Simulation summary

Calculations on InF3 [R-3c] with DFT (PBEsol) yield a volume per atom of 15 Å^3/atom. In the lab, it shows a volume of 15.19 Å³/atom (diffraction). With revPBE, we obtain for TiPbS₃ [Pm3̄m] (P = 6 GPa) a volume per atom of 21 Å^3/atom.